DFT results

[r2SCAN+rVV10] WV7Cu16Cs8Se32 (space group P1, #1): formation energy = -0.81 eV/atom
[HSE06 hybrid DFT] NaCsSe (space group P4/nmm, #129): calculated band gap = 3.00 eV
[r2SCAN meta-GGA] L12 Ir3Pa: density = 20.00 g/cm³, energy above competing phases = -222 meV/atom, cohesive energy = 7.83 eV/atom, states at Fermi level = 0.42 per eV per atom
[r2SCAN meta-GGA] scandium(II) oxide (space group Fm-3m, #225): density = 4.61 g/cm³, energy above competing phases = 98 meV/atom, cohesive energy = 6.55 eV/atom, states at Fermi level = 0.45 per eV per atom
[r2SCAN meta-GGA] Ni2Co(001) (space group Immm, #71): work function = 4.50 eV
[r2SCAN+U] Na12Co4NbO28C4P3 (space group P1, #1): Debye mean of the sound speeds = 2.96 km/s, highest sound speed in any direction = 6.64 km/s, lowest sound speed in any direction = 1.41 km/s, acoustic impedance of a polycrystal = 17.7 MRayl, least lattice thermal conductivity at 300 K by Cahill's model = 1.01 W/(m K)
[r2SCAN meta-GGA] Zn15Au2Nd2 (space group R-3m, #166): formation energy = -0.34 eV/atom
[DD-r2SCANH with spin-orbit coupling] CeBa6O8 (space group Fm-3m, #225): excess of the least direct gap over the band gap by DD-r2SCANH = 0.03 eV
[r2SCAN meta-GGA] Ca2Ge (space group Pnma): volume = 27.8 Å³/atom; vs expt.: Ca2Ge (P63mc): volume 31.39 Å³/atom (diffraction)
[r2SCAN+rVV10] Al3ReY2 (space group R-3m, #166): bulk modulus = 113 GPa
[r2SCAN meta-GGA] Ir2In5 (space group C2/c): density = 11.00 g/cm³, energy above competing phases = 11 meV/atom, cohesive energy = 4.00 eV/atom, states at Fermi level = 0.29 per eV per atom
[the study of doping limits (r2SCAN, against HSE06's band edges)] LaGeBO5 (space group P31): n-type doping limit below the conduction-band bottom = 1.92 eV, p-type doping limit above the valence-band top = 1.39 eV
[r2SCAN meta-GGA] SnHg3Ca (space group Pm-3m, #221): shear modulus = 7 GPa, Young's modulus = 21 GPa
[a learned potential, harmonic, on a structure that the potential relaxed and DFT didn't] HgMg2Se3 (space group Cc, #9): lowest optical phonon at Γ (negative if imaginary) by a learned potential = 31 cm⁻¹, highest phonon at Γ without the LO shift by a learned potential = 308 cm⁻¹, lowest phonon among the waves that double the cell (negative if imaginary) by a learned potential = 25 cm⁻¹, most imaginary phonon (negative, or 0 if there is none) by a learned potential = 0 cm⁻¹, top of the phonon spectrum by a learned potential = 332 cm⁻¹, mean phonon frequency by a learned potential = 167 cm⁻¹
[r2SCAN+rVV10] Cd4TeS3 (space group I-42m), (102) surface: ionization energy = 5.99 eV
[r2SCAN meta-GGA] Fe4V (space group Fmmm, #69): shear modulus = 69 GPa, Young's modulus = 183 GPa
[r2SCAN meta-GGA] V11Al4 (space group P42/mnm): density = 5.30 g/cm³, energy above competing phases = 117 meV/atom, cohesive energy = 4.55 eV/atom, states at Fermi level = 0.82 per eV per atom
[r2SCAN meta-GGA] Sn2CoGd (space group Cmcm, #63): net magnetic moment = 0.00 μB/atom
[r2SCAN meta-GGA] Ti3RuO8 (space group Immm), neutral O vacancy, O-rich: formation energy = 3.68 eV
[r2SCAN, against HSE06's band edges] Ti2CaO5 (space group Pmmn, #59), Ti-site Zn: defect's donor level, below the conduction-band bottom = 3.82 eV, defect's acceptor level, above the valence-band top = 2.02 eV, defect's deepest level, from the nearer band edge = 2.07 eV
[r2SCAN, with the LDA for the positron] molybdenum digermanide (space group Pnma, #62): positron lifetime in the perfect crystal = 134 ps
[r2SCAN+rVV10] ZrLaSbO6 (space group P312, #149): net magnetic moment = 0.00 μB/atom
[RPBE] LaP2 (space group Cc), (010) surface: adsorption energy of H by RPBE = -0.05 eV
[r2SCAN+rVV10] AgIrSc2 (space group Fm-3m, #225): density = 9.12 g/cm³, energy above competing phases = 12 meV/atom, cohesive energy = 5.49 eV/atom, states at Fermi level = 0.51 per eV per atom